DFT results

We ran PBEsol on Ca2Bi2SbPO8 (Cm) and found that its V/N is 16.7 Å³/atom.
When Li4AgCu (Amm2) is calculated with PET-MAD-S 1.6 (machine-learned potential), the V/N is 14.9 Å³/atom.
We ran PBEsol on CrHf2N3 (Immm, no. 71) and found that its V/N is 10.6 Å³/atom.
We ran SevenNet-l3i5 (machine-learned potential) on Co3VZr2 (P63/mmc, no. 194) and found that its V/N is 14.4 Å³/atom.
When Co3NiCu3 (R3m) is calculated with EAM (force field), the V/N is 11.4 Å³/atom.
When Sn2KSe2S2 (P1, no. 1) is calculated with PET-MAD-S 1.6 (machine-learned potential), the V/N is 31.6 Å³/atom.
We ran HSE06 on ordered Mg0.75Hg0.25Te (P-43m, no. 215) and found that its V/N is 34.1 Å³/atom.
We ran r2SCAN+D4 on LuLa3O6 (Cm, no. 8) and found that its V/N is 15.4 Å³/atom.
When ordered MgS0.8Se0.2 (I4/mmm, no. 139) is calculated with HSE06, the V/N is 18.1 Å³/atom.
We ran r2SCAN on CrMgRbBr6 (P312, no. 149) and found that its V/N is 33.7 Å³/atom.
When Zn2SrK2S4 (C2/m, no. 12) is calculated with SevenNet-0+D3(BJ) (machine-learned potential), the V/N is 24.6 Å³/atom.
We ran r2SCAN on Cu2Y2O2SeS (Imma, no. 74) and found that its V/N is 15.8 Å³/atom.
We ran r2SCAN on Ga2CdZnBa (C2, no. 5) and found that its V/N is 23.5 Å³/atom.
When AuSrP (P213, no. 198) is calculated with PET-OMAD-S (machine-learned potential), the V/N is 23.4 Å³/atom.
When Nb2NiS4Se2 (C2/m, no. 12) is calculated with r2SCAN+D3(BJ), the V/N is 19.6 Å³/atom.
We ran r2SCAN on orthorhombic Cr2B and found that its V/N is 9.2 Å³/atom. Experimentally, Cr2B (I4/mcm) has a volume of 9.67 Å³/atom (diffraction).
When CuPd2Ta (P4/mmm, no. 123) is calculated with r2SCAN+SOC, the V/N is 14.7 Å³/atom.
When ZrScCo4Al2 (P4/mmm) is calculated with HSE06 (remark: doubtful), the V/N is 14.9 Å³/atom.
We ran r2SCAN on AlCuNiTi (Imm2, no. 44) and found that its V/N is 12.9 Å³/atom.
When Co2Y4Mg3 (P2/m, no. 10) is calculated with r2SCAN, the V/N is 23.9 Å³/atom.
When MoW2Mn6Si3 (C2/m) is calculated with HSE06, the V/N is 11.8 Å³/atom.
We ran PET-OMAD-S (machine-learned potential) on HfTiBi (Pnma) and found that its V/N is 20.8 Å³/atom.
We ran BEEF-vdW on antiperovskite Mn4N (Pm-3m) and found that its V/N is 11.7 Å³/atom. When Mn4N (Pm-3m) is measured, the volume is 11.57 Å³/atom (diffraction).
When GaIrRuV (F-43m, no. 216) is calculated with MACE-MPA-0 (machine-learned potential), the V/N is 13.7 Å³/atom.